Simulation summary

| Crystal | Symmetry | System | Theory | Result | experimental value |
|---|---|---|---|---|---|
| C₈H₁₀N₂O₆ | P1, no. 1 | at 3 GPa | rVV10 | volume 7.9 Å³/atom | C8H10N2O6 (P1) at ambient pressure: volume 9.63 Å³/atom (293 K, diffraction) |
| AuZn5 | Cmmm | - | DFT (PBEsol) | volume 14.4 Å³/atom | - |
| Rh2Pt2Ni3Al7 | P4/mmm | - | MS-PBEl | theoretical band gap 0.00 eV | - |
| Hg3GeS2Se2 | Cmmm | - | TASK | density of states within about 0.2 eV of the Fermi level 0.205 states/eV per atom | - |